1. trigonal GaAl2N3 in P-3m1, +2.4% shear deformation between [0001] and [1-100]: DFT-PBEsol theoretical band gap 2.62 eV [experimental value: GaAl2N3 (alloy, P63mc): band gap = 4.87 eV (film, optical transmittance and reflectance)]